{"compound": "Ru9WNbTa", "space_group": "P3m1", "method": "PBEsol", "density [g/cm³]": 13.35, "mean distance to the nearest neighbour [Å]": 2.696, "lattice constant a [Å]": 5.432, "lattice constant c [Å]": 6.655, "mean distance from Nb to its 12 nearest neighbours [Å]": 2.723, "mean distance from W to its 12 nearest neighbours [Å]": 2.702}
{"compound": "alpha-GeS", "system": "free-standing 2D crystal, 2L", "method": "optB88-vdW", "calculated smallest direct gap [eV]": 1.662, "experiment": "bulk GeS (Pnma): smallest direct gap = 1.7 eV (single crystal, 20 K, photoreflectance)"}
{"compound": "ZnGaAlO4", "space_group": "Imma", "method": "PBEsol", "density [g/cm³]": 5.394, "mean distance to the nearest neighbour [Å]": 1.937, "lattice constant a [Å]": 5.774, "lattice constant b [Å]": 5.849, "lattice constant c [Å]": 8.243, "mean distance from Al to its 6 nearest neighbours [Å]": 1.928}
{"compound": "PdPtFe2(1 1 0)", "space_group": "Pmmm", "system": "film thickness 8.7 Å", "method": "LDA", "work function [eV]": 5.3}
{"compound": "monoclinic ZrO2(0 0 1)", "system": "film thickness 7.8 Å", "method": "HSE06@PBE", "calculated band gap [eV]": 5.8, "experiment": "bulk ZrO2 (P21/c): band gap = 5.5 eV"}
{"compound": "SnSSe", "space_group": "P6_3mc", "system": "free-standing 2D crystal, number of layers: 1", "method": "LDA", "remark": "doubtful", "ionization potential [eV]": 6.4}
{"compound": "GaInAl2TeSe3", "space_group": "Cm", "method": "PBE+D3(BJ)", "formation energy [eV/atom]": -0.5}
{"compound": "ZrN", "space_group": "P63/mmc", "method": "r²SCAN", "density of states within about 0.2 eV of the Fermi level [states/eV per atom]": 0.320, "mean Fermi velocity [10⁵ m/s]": 4.966}
{"compound": "V4GaS8", "space_group": "F-43m", "system": "(001) surface, 9.6 Å film", "method": "r²SCAN", "density of states within about 0.2 eV of the Fermi level [states/eV per atom]": 0.139, "spin polarisation near the Fermi level [%]": -77.51, "largest spin moment on one atom [μB]": 1.463}
{"compound": "hcp Hf", "space_group": "P63/mmc", "system": "neutral N interstitial, 36-atom cell", "method": "r²SCAN", "density of states within about 0.4 eV of the Fermi level [states/eV per atom]": 0.702}
{"compound": "CoNiSi4", "space_group": "R-3m", "method": "PBE", "lattice constant a [Å]": 3.803, "lattice constant c [Å]": 18.67}
{"compound": "V2Te3", "space_group": "R-3", "method": "PBE", "formation energy [eV/atom]": -0.3}